Calculated properties

* monoclinic NaSnH (space group P21/m): DFT-r2SCAN (remark: without LO-TO splitting) maximum zone-center phonon frequency (no LO-TO splitting) 1458 cm^-1
* monoclinic HfPtSSe3 (space group Pm): BEEF-vdW cell volume per atom 24.8 Å3/atom
* Cd6HgSe7 (space group R3m): Stillinger-Weber (force field) lowest zone-center optical phonon frequency (negative if imaginary) 27.10 cm^-1
* monoclinic TiZrVTe6 (space group Cm), +1.6% biaxial strain parallel to (001): r2SCAN+rVV10 total magnetic moment per atom 0.20 μB/atom
* orthorhombic ordered Sr0.5Ca0.5Bi3 (space group Cmmm), P4/mmm atomic arrangement: DFT-PBEsol unit cell dimension a 6.955 Å, b-axis length 6.972 Å, lattice constant c 10.01 Å, volumetric mass density 9.450 g/cm³, average distance from each atom to its closest neighbor 3.475 Å
* hexagonal Ti5In3 (space group P63/mcm): SevenNet-0 (machine-learned potential) bulk modulus 99 GPa
* monoclinic Ca2Ag7AuP4 (space group Pm), +1.2% biaxial strain parallel to (001): DFT-PBEsol cell volume per atom 18.2 Å3/atom
* hexagonal MnRhP (space group P-62m): DFT-PBEsol computed band gap 0.00 eV
* orthorhombic Zr3Se (space group Cmcm), ε_[010] = +3%, uniaxial: DFT-r2SCAN near-Fermi-level density of states (DOS, window half-width ≈ 0.2 eV) 0.647 states/eV per atom, E_strained − E_unstrained 8.770 meV/atom, σ (uniaxial, tension positive) 4.209 GPa
* monoclinic Pt10NiPd (space group P2/m): DFT-HSE06 (remark: doubtful: it includes the strain energy of another functional's geometry) energy relative to the ordered Cm structure -15.90 meV/atom
* tetragonal In2GaAl2N5 (space group I-4m2): DFT-r2SCAN cell volume per atom 12.5 Å3/atom
* orthorhombic Rb3TlNa2Li2Te4 (space group Fmm2): SCAN (remark: doubtful: it includes the strain energy of another functional's geometry) ΔEf -1.04 eV atom⁻¹
* monoclinic CaCoS2O8 (space group C2/m), spin-parallel state: LDA+U computed band gap 2.23 eV
* orthorhombic Hf3NbCN3 (space group Amm2), -1.5% biaxial (001) strain at constant perpendicular cell length: DFT-PBEsol near-Fermi-level density of states (DOS, window half-width ≈ 0.2 eV) 0.287 states/eV per atom, E_strained − E_unstrained 12.53 meV/atom, mean biaxial stress (tension positive) -12.20 GPa
* cubic CaTiS3 (calcium titanium sulfide) (space group Pm-3m): r2SCAN+rVV10 spectral reflectance at 589 nm 53.17 %, n at 589 nm 4.351, k at 589 nm 2.921, n at 193 nm 1.250, k at 193 nm 1.264
* orthorhombic In6AsS4 (space group Cmcm): DFT-HSE06 computed band gap 0.00 eV
* orthorhombic TiCo6Pt5 (space group Cmmm): SevenNet-l3i5 (machine-learned potential) Voigt–Reuss–Hill shear modulus 80.27 GPa, Hill-averaged Young's modulus 213.9 GPa, VRH Poisson's ratio 0.333, isotropic aggregate VP 4.742 km/s, transverse wave speed cT in a polycrystalline solid 2.375 km/s, elastic Debye temperature θD 334.0 K
* AuCd-type MoPt, ε_[100] = +1%, uniaxial: WC near-Fermi-level density of states (DOS, window half-width ≈ 0.2 eV) 0.748 states/eV per atom, mean Fermi velocity ⟨vF⟩ 3.702 10⁵ m/s
* trigonal WMo2NbSe8 (space group P3m1): rVV10 ΔEf -0.60 eV atom⁻¹
* trigonal Pb5MgSeTe5 (space group P3m1): TASK CBM effective mass 0.30 m_e
* CrRu3 (space group Pm-3m), +2.4% uniaxial strain along [001]: DFT-PBEsol near-Fermi-level density of states (DOS, window half-width ≈ 0.2 eV) 1.075 states/eV per atom, mean Fermi velocity ⟨vF⟩ 4.319 10⁵ m/s, E_strained − E_unstrained 6.927 meV/atom, σ (uniaxial, tension positive) 6.646 GPa
* 2H-tungsten ditelluride (space group P63/mmc): DD-RSH-CAM computed band gap 1.19 eV; vs expt.: WTe2 (1T' monolayer, Pmn21): band gap = 0.06 eV (monolayer, film, doped, ARPES)
* trigonal NbMo3Se6Te2 (space group P3m1), pressurized to 2 GPa: rev-vdW-DF2 near-Fermi-level density of states (DOS, window half-width ≈ 0.4 eV) 0.311 states/eV per atom
* β-indium monoselenide, ε_[0001] = +2%, uniaxial: rVV10 (remark: without LO-TO splitting) maximum zone-center phonon frequency (no LO-TO splitting) 212 cm^-1; vs expt.: unstrained InSe (P63/mmc): highest zone-centre phonon = 227 cm⁻¹ (micro-Raman at room temperature)